Simulation summary

Compound & Space group & System & expt. & Method & Remark & Result \\
\hline
tetragonal V7Ge & I4/mmm, #139 & neutral vanadium monovacancy (v_V) (site 1 of 3), supercell size: 32 atoms, chemical potential limit: Ge-rich & - & DFT-HSE06 & doubtful: it includes the strain energy of another functional's geometry & defect formation energy 1.71 eV \\
Np & Pnma & (001) surface, 8.3 Å film & - & DFT-HSE06 & - & density of states within about 0.2 eV of the Fermi level 1.286 states/eV per atom \\
monoclinic Rb2Na3Br5 (010) & C2/m, #12 & 8.9 Å thick film & - & DFT-HSE06 & - & surface energy 0.21 J/m2 \\
tetragonal AgGaGeSe4 & I-4, #82 & - & AgGaGeSe4 (tetragonal): band gap = 2.27 eV & AK13 & - & calculated widest gap near the Fermi level 2.062 eV; calculated gap between filled and empty levels 2.062 eV \\
monoclinic AuInTe2 (100) & P21, #4 & 13.7 Å thick film & - & DFT-r2SCAN & doubtful: it includes the strain energy of another functional's geometry & surface energy 0.03 J/m2 \\
monoclinic Sr3Au2Ga4 & C2/m, #12 & - & - & DFT-HSE06 & - & density of states within about 0.2 eV of the Fermi level 0.416 states/eV per atom \\
cubic Nb3V (110) & Fm-3m, #225 & 4.5 Å thick film & - & HLE17 & doubtful: the run may have ended in a false, metastable or unconverged electronic or spin state & work function 4.64 eV \\
corundum-type In2O3 & R-3c, #167 & indium-site gold (Au_In), 25% Au substitution & - & DFT (LDA) & doubtful: the moment doesn't fit the electron count, so bands are partly filled on this k-mesh & net spin moment of the cell 1.845 μB; largest spin moment on one atom 0.767 μB \\
orthorhombic Al8N2P4SbAs & Fmm2, #42 & - & - & PET-OMAD-S (machine-learned potential) & - & energy of formation -0.49 eV/atom \\
SnF3 & Fm-3m & - & - & DFT-r2SCAN & - & volume 20.6 Å³/atom \\
AgInP2Se6 & P-31c & sheet, 2 layers & - & mBEEF & - & calculated band gap 1.36 eV \\
orthorhombic Ag2BiSbSe4 & Imma, #74 & selenium-site arsenic (As_Se) (next to 3 Ag, 1 Bi and 2 Sb), 1 out of 16 & - & DFT-r2SCAN & - & substitution energy 0.88 eV \\
Y2ScAu2 & P4/mbm & - & - & PET-OMAD-S (machine-learned potential) & - & bulk modulus 80 GPa \\
tetragonal Zr4WZn3 & P4/mmm, #123 & zinc-site silver (Ag_Zn) (next to 1 W, 5 Zn and 8 Zr), 1 out of 12 & - & HISS & - & density of states within about 0.4 eV of the Fermi level 0.560 states/eV per atom \\
tetragonal BaIn2Te4 & I422, #97 & - & - & DFT-PBEsol & - & volume 36.1 Å³/atom \\
monoclinic FeBi2SnO6 (010) & P21/c, #14 & 6.0 Å thick film & - & DFT-r2SCAN & - & largest spin moment on one atom 3.429 μB \\
Ta3Nb4N7 & Amm2 & - & - & r²SCAN+SOC & doubtful: it includes the strain energy of another functional's geometry & energy of formation -1.33 eV/atom \\
ZrCo5NiSi6 & Cmm2 & - & - & DFT-PBEsol & - & net moment 0.01 μB/atom \\
tetragonal Mn8Si (110) & I4/mmm, #139 & 10.4 Å thick film & - & DFT-PBEsol & doubtful & surface energy 3.33 J/m2 \\
Li6NCl3 & P-3m1 & - & - & DSH & - & calculated widest gap near the Fermi level 4.394 eV; calculated gap between filled and empty levels 4.394 eV \\
HfSe3 & - & two-dimensional crystal & - & DFT-HSE06 & - & ionization energy 5.81 eV \\
tetragonal YTaCo4B4 & P4/mmm, #123 & neutral boron monovacancy (V_B) (4-fold site), 40-atom supercell & - & DFT-PBEsol & - & density of states within about 0.4 eV of the Fermi level 0.620 states/eV per atom \\
AlB2-type VB2 & P6/mmm, #191 & - & band gap = 0 eV (a metal, no gap) & r²SCAN-L & - & calculated band gap 0.00 eV \\
tetragonal LaCu2GaGe & P4/nmm, #129 & - & - & DFT-PBEsol & - & energy of formation -0.56 eV/atom \\
LaTaGe & - & film, in (100) orientation,, around 8 Å in thickness, indices relative to the ordered structure's axes & - & TM & - & density of states within about 0.2 eV of the Fermi level 0.862 states/eV per atom \\
hexagonal Ta (0001) & P63/mmc, #194 & 5.0 Å thick film & Ta (Im-3m): work function = 4.19 eV (thermionic emitter) & DFT-HSE06 & - & work function 3.24 eV \\
monoclinic YSc2N3 (100) & P21/m, #11 & 16.9 Å thick film & - & DFT (LDA) & doubtful: it includes the strain energy of another functional's geometry & surface energy 3.05 J/m2 \\
tetragonal Sr2RuCoSi2 & P-4m2, #115 & neutral strontium monovacancy (V_Sr), 24-atom host supercell, chemical potentials taken from the elemental phases & - & DFT-HSE06 & doubtful: it includes the strain energy of another functional's geometry & defect formation energy 2.32 eV \\
rhombohedral SiP & R-3m, #166 & - & SiP (Cmc21): volume = 20.64 Å³/atom (293 K, diffraction) & rVV10 & - & volume 21.0 Å³/atom \\
orthorhombic SrYAgSSe2 (110) & Cmcm, #63 & 11.8 Å thick film & - & DFT-HSE06 & - & calculated band gap 2.56 eV \\
cubic CaSiO3 perovskite & - & calcium-site palladium (Pd_Ca), 12.5% Pd substitution & - & DFT-PBEsol & - & net spin moment of the cell 2 μB; largest spin moment on one atom 1.198 μB \\
Pt2Ni3Pd3Ge4Si4 & I4mm & - & - & vdW-DF-C09 & doubtful: it includes the strain energy of another functional's geometry & energy of formation -0.40 eV/atom \\